{"formula": "C8H18N2O4", "sg": "C2/m, #12", "xc": "rVV10", "calculated band gap [eV]": 4.79}
{"formula": "Pt3Fe4", "sg": "R3, #146", "xc": "r2SCAN", "density of states within about 0.2 eV of the Fermi level [states/eV per atom]": 0.610, "spin polarisation near the Fermi level [%]": -53.91, "shear modulus (Hill average) [GPa]": 33.49, "Young's modulus (Hill average) [GPa]": 95.23, "elastic constant C11 [GPa]": 278.7, "elastic constant C12 [GPa]": 214.0}
{"formula": "NbRh3", "sg": "P6_3/mmc, #194", "xc": "PBEsol", "volume [Å³ per atom]": 14.2, "experiment": "NbRh3 (Pm-3m): volume 14.43 Å³/atom (diffraction)"}
{"formula": "Nb2Ni", "sg": "I4/mcm, #140", "xc": "mBEEF", "density of states within about 0.2 eV of the Fermi level [states/eV per atom]": 1.144}
{"formula": "delafossite LaCuO2", "sg": "R-3m, #166", "xc": "PBEsol+D3(BJ)-ATM", "volume [Å³ per atom]": 17.4, "experiment": "volume 18.10 Å³/atom (diffraction)"}
{"formula": "Bi2Se2Te", "sg": "R3m, #160", "case": "biaxial ε∥ = +2%, (0001) plane", "xc": "PBE0", "calculated band gap [eV]": 1.16, "experiment": "unstrained Bi2Se2Te (alloy, R-3m): band gap 0.25 eV (ARPES at 10-80 K)"}
{"formula": "tetragonal CHN", "case": "at 1 GPa", "xc": "HSE06+D3", "change in volume [%]": -11.14}
{"formula": "AlN", "xc": "HSE06", "lattice constant a [Å]": 3.105, "lattice constant c [Å]": 4.969, "density [g/cm³]": 3.281, "mean distance to the nearest neighbour [Å]": 1.886, "shortest distance from N to its first shell of neighbours [Å]": 1.886, "longest distance from N to its first shell of neighbours [Å]": 1.898, "experiment": "a = 3.111 Å (wurtzite), density 3.25 g/cm³ (wurtzite, 300 K)"}
{"formula": "AuCu I", "case": "biaxial ε∥ = -1.5%, (100) plane", "xc": "optB88-vdW", "volume [Å³ per atom]": 15.0, "experiment": "unstrained AuCu (P4/mmm): volume 14.39 Å³/atom (diffraction)"}
{"formula": "Co6BGa2", "sg": "P-62m, #189", "case": "ferromagnetic", "xc": "r2SCAN", "remark": "doubtful", "volume [Å³ per atom]": 10.9}
{"formula": "Pb2CdS3", "sg": "I4/mmm", "xc": "MACE-MPA-0 (machine-learned potential)", "energy of formation [eV per atom]": -0.51}
{"formula": "NaHSe", "sg": "P4/nmm", "xc": "HSE06+D3(BJ)", "median energy of the optical transitions [eV]": 7.492}
{"formula": "Fe2PtPdNi4", "sg": "P4/mmm", "xc": "PBEsol", "net moment [μB per atom]": 1.17}
{"formula": "NbP", "sg": "Pnma, #62", "xc": "PBEsol", "elastic Debye temperature [K]": 536.7}
{"formula": "C5H5FIN", "sg": "P2_1/m, #11", "case": "at 3 GPa", "xc": "HSE06+D3", "longest distance from C to its first shell of neighbours [Å]": 1.365, "change in volume [%]": -18.65}
{"formula": "Pb2Sn2MgCdS6", "sg": "C2, #5", "xc": "optB88-vdW", "remark": "doubtful: it includes the strain energy of another functional's geometry", "energy of formation [eV per atom]": -0.87}